1. tetragonal Nb₈FeCoSi₂ in P422, no. 89: DFT-PBE mean density of states in a window of roughly ±0.4 eV centred on E_F 0.988 states/eV per atom, ΔE_mix vs. P4/mcc Nb₄FeSi and P4/mcc Nb₄CoSi -1.394 meV per atom
2. tetragonal KNi₂S₂ in I4/mmm, no. 139, (101) slab, 7.3 Å slab: DFT (r2SCAN) mean density of states in a window of roughly ±0.2 eV centred on E_F 0.459 states/eV per atom, spin polarization near E_F 5.06 %, maximum local spin moment 0.842 μ_B
3. trigonal calcium zirconate in P3m1, no. 156: DFT (LDA) compression modulus 158 GPa; vs observed: CaZrO3 (Pnma): bulk modulus 154 GPa (high-pressure diffraction)
4. rhombohedral bismuth(III) selenide, two-dimensional structure, 2 ML: r2SCAN+D3(BJ) ionization potential (IP) 5.78 eV
5. trigonal SnSi₂Ge₃ in P3m1, no. 156: DFT-PBEsol mean density of states in a window of roughly ±0.4 eV centred on E_F 0.093 states/eV per atom
6. orthorhombic CoAuSi₂ in Pmn2₁, no. 31, (100) slab, 3.5 Å slab: DFT-PBEsol mean density of states in a window of roughly ±0.2 eV centred on E_F 0.418 states/eV per atom
7. hcp copper, neutral Cu interstitial (Cuᵢ), 36-site supercell, all Δμ = 0 relative to the elemental phases: DFT-PBE (remark: doubtful) energy of formation 3.76 eV
8. trigonal Ga₂AlP₃ in P3m1, no. 156, neutral vacancy on the Al sublattice (V_Al) (site 1 of 2), 36-atom simulation cell: DFT-PBE average outward breathing displacement of the defect's nearest neighbours -0.069 Å, maximum change in position of a host atom 0.153 Å
9. CdZnS2 in P3m1, (11-20) surface, 7.9 Å film: HSE06@PBE computed direct band gap 3.212 eV
10. rhombohedral ordered Zr₀.₅Ti₀.₅N in R3̄m, no. 166, neutral H at an interstitial site (Hᵢ), 32-atom simulation cell: revTPSS mean density of states in a window of roughly ±0.4 eV centred on E_F 0.358 states/eV per atom
11. orthorhombic WGeSi in Cmcm, no. 63, (001) slab, 11.5 Å slab: DFT-PBEsol mean density of states in a window of roughly ±0.2 eV centred on E_F 0.631 states/eV per atom
12. hexagonal ordered Rb₀.₅K₀.₅Ba₃ in P6̄m2, no. 187: PET-MAD-S 1.6 (machine-learned potential) compression modulus 5 GPa
13. HAlO2 in Cmc21, sheet, 1 layer: PBE+D3 formation energy from the elements -2.26 eV atom⁻¹
14. wurtzite gallium arsenide in P6₃mc, no. 186, (101̄0) slab, 10.4 Å slab: DFT-PBE electron affinity χ 3.89 eV; vs observed: GaAs (F-43m): electron affinity 4.07 eV (300 K)
15. trigonal Mg₄TiSiO₈ in P3m1, no. 156: DFT-PBEsol a-axis length 5.976 Å, length of lattice vector c 4.926 Å
16. SrH2 in Fm-3m, (111) surface, 6.8 Å film: DFT-PBE electron affinity χ 2.18 eV
17. tetragonal MnGaGe in P4/nmm, no. 129: TPSS mean density of states in a window of roughly ±0.4 eV centred on E_F 0.472 states/eV per atom, spin polarization near E_F -7.36 %, maximum local spin moment 2.029 μ_B; vs observed: ordered moment 1.66 μB (Cu2Sb type, for Mn, M(I) site)
18. NiAs-type BiNi in P63/mmc, (10-10) surface, 10.7 Å film: DFT-PBEsol average nearest-neighbor distance 2.596 Å, separation of the film's two opposite outermost atomic planes 9.212 Å, min. internuclear distance 2.518 Å
19. rhombohedral In₂Ga₂AlP₅ in R3m, no. 160: revPBE+D3(BJ) electron effective mass 0.12 mₑ
20. ordered MoTe₁.₇₅Se₀.₂₅, two-dimensional structure: DFT-PBE (remark: doubtful: the cell and its end members may not have kept one structure) mixing energy relative to isostructural MoSe₂ and MoTe₂ sheets 4.590 meV per atom
21. monoclinic ordered Ge₀.₅Si₀.₅O₂ in C2, no. 5: DFT-PBE atomic volume 16.1 Å^3/atom
22. β-Si3N4 in P63/m, Al substituting for Si, 1 in 12: PBE0 (remark: doubtful) total magnetization of the cell 0.500 μ_B, maximum local spin moment 0.232 μ_B
23. trigonal In₂AlSbAs₂ in P3m1, no. 156, (112̄0) slab, 8.7 Å slab: hybrid DFT (HSE06) electron affinity χ 3.74 eV
24. CaMg₂Sb₂, (0001)-cut slab, ca. 8 Å thick, outermost magnesium exchanged for cadmium: DFT-PBE electron affinity χ 3.36 eV
25. monoclinic SnSSe in Cm, no. 8: hybrid DFT (HSE06) computed direct band gap 1.531 eV
26. orthorhombic ordered Zr₀.₅Ti₀.₅Si in Pmc2₁, no. 26, (010) slab, 10.3 Å slab: DFT-PBE mean density of states in a window of roughly ±0.2 eV centred on E_F 0.723 states/eV per atom
27. baddeleyite-type hafnia, neutral vacancy on the O sublattice (V_O) (3-fold site), 24-atom simulation cell: HSE06@PBE computed largest energy gap near the Fermi level 3.616 eV, computed E_LUMO − E_HOMO 1.902 eV; vs observed: undoped HfO2 (monoclinic, P21/c): band gap 5.8 eV
28. trigonal ordered In₀.₅Al₀.₅N in P3m1, no. 156, (112̄0) slab, 8.3 Å slab: PBE+D3 ionization potential (IP) 5.31 eV
29. orthorhombic K₂PbPCl in Cmmm, no. 65: SevenNet-l3i5 (machine-learned potential) (remark: doubtful: it relaxed to a cell whose proportions differ from the given one's by over 8%) atomic volume 34.9 Å^3/atom
30. SbGaSe2Te in R3m, sheet, 1 layer: DFT (r2SCAN) (remark: doubtful: it includes the strain energy of another functional's geometry) energy of cleavage 0.05 J m-2
31. rhombohedral manganese selenide in R3̄m, no. 166, Bi incorporated on the Se sublattice (Bi_Se), 1 of 14 replaced: DFT-PBEsol a-axis length 3.758 Å, length of lattice vector c 9.211 Å, ⟨d_NN⟩ (dopant site, 6-fold coordination) 2.840 Å, ΔV/V (per-atom volumes) 1.083 %
32. monoclinic CdZnCl₂Br₂ in Cm, no. 8: PET-OMAD-S+D3(BJ) (machine-learned potential) (remark: without LO-TO splitting) highest optical phonon frequency at Γ 238 1/cm